First-principles data

GGA-PBEsol gives orthorhombic LiCu2F5 (space group Cmcm) (+1.2% [001] uniaxial strain) an atomic volume of 12.1 Å3/atom.
In the lab, Sn (I41/amd) at ambient pressure shows a volume of 27.06 Å³/atom (298 K, diffraction). SevenNet-0 (machine-learned potential) predicts that hexagonal close-packed tin (at 4.5 gigapascals) has an atomic volume of 25.7 Å3/atom.